DFT results

Mn6AuAlC2 (space group P4/mmm, No. 123) by AM05 -> DOS at the Fermi level 0.772 states/eV per atom, near-EF spin polarization -2.80 %, max. atomic spin moment ms 3.102 Bohr magnetons
nickel (Ni) (space group Cmcm, No. 63) by WC -> DOS at the Fermi level 1.669 states/eV per atom, average electron speed at the Fermi level 2.248 10⁵ m/s, near-EF spin polarization -77.56 %, max. atomic spin moment ms 0.665 Bohr magnetons [observed: Ni (Fm-3m): ordered moment = 0.6 μB (for Ni, reduced to saturation at 0 K)]
Sr2NbSnO6 (space group P4/mmm, No. 123), 12 GPa by PBEsol -> DOS at the Fermi level 0.407 states/eV per atom
Fe3NiO (space group Pm-3m, No. 221) by r2SCAN -> DOS at the Fermi level 0.773 states/eV per atom, near-EF spin polarization -80.34 %, max. atomic spin moment ms 2.572 Bohr magnetons
NbSSe (space group P63mc, No. 186) by LDA+SOC -> DOS at the Fermi level 0.994 states/eV per atom
ruthenium (Ru) (space group Fm-3m, No. 225) by PBE -> DOS at the Fermi level 1.125 states/eV per atom, average electron speed at the Fermi level 6.555 10⁵ m/s
CaF2-type nickel disilicide by LDA -> DOS at the Fermi level 0.307 states/eV per atom
Ni2Ag3Cu2Ga (space group Pmmm, No. 47), (001) biaxial strain, ε = -3% by LDA -> DOS at the Fermi level 0.306 states/eV per atom
antimony (Sb) (space group Im-3m, No. 229) by PBE -> DOS at the Fermi level 0.625 states/eV per atom, average electron speed at the Fermi level 13.92 10⁵ m/s
BaSrW2O6 (space group P4/mmm), on the lattice of BaSrV2O6 by LDA -> DOS at the Fermi level 0.272 states/eV per atom
BaSrNb2O6 (space group P4/mmm), -1.5% biaxial strain in the (001) plane by PBEsol -> DOS at the Fermi level 0.257 states/eV per atom, average of the two in-plane principal stresses (tension taken as positive) -6.196 GPa
B2 VMn by r2SCAN -> DOS at the Fermi level 0.225 states/eV per atom, average electron speed at the Fermi level 6.391 10⁵ m/s
HfZrN (space group Cmmm, No. 65), -2.4% biaxial strain parallel to (100), zero out-of-plane strain by r2SCAN+rVV10 -> DOS at the Fermi level 0.401 states/eV per atom
ScAg4 (space group I4/m, No. 87) by PBEsol -> DOS at the Fermi level 0.357 states/eV per atom
FeIr3Sn4 (space group R3, No. 146), (0001) biaxial strain, ε = +0.8% by PBEsol (remark: not the ground state) -> DOS at the Fermi level 0.657 states/eV per atom, near-EF spin polarization -67.28 %, max. atomic spin moment ms 1.696 Bohr magnetons, energy difference ΔE with respect to the unstrained lattice 0.729 meV per atom, average of the two in-plane principal stresses (tension taken as positive) 0.714 GPa
bcc indium by PBEsol -> DOS at the Fermi level 0.466 states/eV per atom